| compound | symmetry | case | functional | remark | result | measured |
|---|---|---|---|---|---|---|
| thortveitite-type YDS | - | - | SevenNet-0 (machine-learned potential) | - | E_f -3.3 eV atom⁻¹ | - |
| CoPtGe2(100) surface | Pmn2_1 | film 5.4 angstroms in thickness | PBE | - | calculated band gap 0.0 eV | - |
| Pt2Al3(0001) surface | P-3m1 | film 10.5 angstroms in thickness | optB86b-vdW | doubtful: it includes the strain energy of another functional's geometry | γ_surf 1.7 J m-2 | - |
| VCo2Ni | R-3m | - | LDA | - | net spin moment 0.0 μ_B/atom | - |
| PdNiSi2 | P21/m | Au substituting for Pd, 1 in 8 | r2SCAN+rVV10+SOC | - | N(E) within ~0.4 eV of E_F 0.321 states/eV per atom | - |
| Lu2Si2O7 | C2/m | (110) surface, 10.6 Å film | HSE06 | - | calculated direct gap E_g,dir 5.770 eV | bulk Lu2Si2O7 (C2/m): optical gap = 7.15 eV (10 K, exciton peak in synchrotron VUV luminescence excitation) |
| YAlO3 | R-3c | (11-20) surface, 10.5 Å film | PBE | - | calculated band gap 4.1 eV | - |
| NbSi2 | - | (0001) film, about 9 Å thick, with Ta for the outermost Nb | LDA | - | WF 4.4 eV | - |
| Ta2Nb3N5 | Amm2 | (010) surface, 22.2 Å film | WC | - | N(E) within ~0.2 eV of E_F 0.263 states/eV per atom | - |
| NbN | I41md | - | RPBE | - | volume per atom 11 Å³/atom | NbN (Fm-3m): volume = 10.50 Å³/atom (diffraction) |
| NaLiSe | F-43m | (110) surface, 9.2 Å film | SCAN | doubtful: the cells may differ in a second way, such as a distortion that only some of them made, so their differences needn't come from the stated change | calculated direct gap E_g,dir 2.851 eV | - |
| silicon dioxide(100) surface | Pna2_1 | film 10.2 angstroms in thickness | SevenNet-l3i5+D3(BJ) (machine-learned potential) | - | γ_surf 2.2 J m-2 | SiO2 (phase not stated): mean surface energy = 0.287 J/m² (surface free energy in vacuo) |
| ordered Sn0.5Si0.5O2(100) surface | Pmn2_1 | film 7.4 angstroms in thickness | LDA | - | calculated direct gap E_g,dir 0.535 eV | - |
| hexagonal lanthanum(III) oxide(0001) surface | P-3m1 | film 12.4 angstroms in thickness | PBE | - | γ_surf 0.6 J m-2 | - |
| rhombohedral bismuth triselenide | R-3m | two-dimensional structure, layer count 2 | PBEsol+D3 | - | harmonic average of the effective mass of holes over crystal directions 0.402 m_e | - |
| SiGe5 | I-4m2 | neutral Ge-on-Si antisite, 30-atom cell | GFN1-xTB (tight binding) | - | calculated HOMO-LUMO gap 0.190 eV | - |
| Ga2Al2SbAs3 | Amm2 | neutral As vacancy (site 2 of 2), 48-atom cell, from the pure elements | SevenNet-l3i5 (machine-learned potential) | - | formation energy E_f 3.0 eV | - |
| CeCo2Si2(100) surface | I4/mmm | film 3.9 angstroms in thickness | PBEsol | - | mean nearest-neighbour (NN) spacing 2.206 angstrom; vertical distance between the film's topmost and bottommost nuclei 2.660 angstrom; minimum interatomic distance 2.203 angstrom | - |
| Ag2NiSn(100) surface | P4/nmm | film 6.3 angstroms in thickness | PBEsol | - | WF 4.6 eV | - |
| SrZn2Ag(110) surface | P4/mmm | film 12.1 angstroms in thickness | PBE+D3 | doubtful: it includes the strain energy of another functional's geometry | γ_surf 0.7 J m-2 | - |
| 6H-SiC | P63mc | neutral H interstitial, 48-atom cell | GFN1-xTB (tight binding) | - | calculated maximum bandgap in the neighbourhood of the Fermi energy 2.032 eV; calculated HOMO-LUMO gap 0.000 eV | undoped SiC (6H, P63mc): band gap = 3.03 eV (0 K, indirect) |
| ordered Sn0.5Ge0.5O2(010) surface | Cmmm | film 6.6 angstroms in thickness | PBEsol | - | E_vac − E_CBM 6.4 eV | - |
| Zr3SiO8 | P-43m | neutral vacant silicon site, 48-atom simulation cell, with respect to the elemental phases | PBEsol | - | formation energy E_f 14.5 eV | - |
| AlInSbBi | Pmm2 | - | PBE+D3(BJ) | - | density 7.300 g cm⁻³; mean nearest-neighbour (NN) spacing 2.934 angstrom; In–neighbour distance averaged over the 12 closest atoms 3.384 angstrom; Al–neighbour distance averaged over the 12 closest atoms 3.384 angstrom | - |
| HfTi2N3 | P-3m1 | - | LDA | - | N(E) within ~0.2 eV of E_F 0.341 states/eV per atom | - |
| GeBiSbSe4 | - | magnesium atom occupying an antimony lattice site in a sheet, sublattice concentration 1/4 | HSE06 | doubtful | net spin magnetization integrated over the cell 1 Bohr magnetons | - |
| carbon | R-3m | two-dimensional structure, layer count 2 | LDA | doubtful | WF 4.6 eV | C (graphene, P63/mmc): work function = 4.34 eV (monolayer, film) |
| TiZrCN | R3m | tin atom occupying a titanium lattice site, with 14.3% tin | r2SCAN | - | N(E) within ~0.4 eV of E_F 0.286 states/eV per atom | - |
| CdZnSSe | R3m | aluminum atom occupying a zinc lattice site (next to 4 S), sublattice concentration 1/8 | r2SCAN | - | substitution energy 0.6 eV | - |
| Th2Ag | - | (101)-oriented film, ~9 Å thick, outermost Ag replaced by Au | PBEsol | - | mean nearest-neighbour (NN) spacing 3.026 angstrom; vertical distance between the top and bottom atoms 7.266 angstrom; first-neighbor distance from a substitutional site to the film's host atoms 2.958 angstrom | - |
| OsSnS | Pmn2_1 | - | PBE | - | calculated direct gap E_g,dir 0.926 eV | - |
| YSc4N5(100) surface | C2/m | film 4.7 angstroms in thickness | HSE06 | - | WF 3.9 eV | - |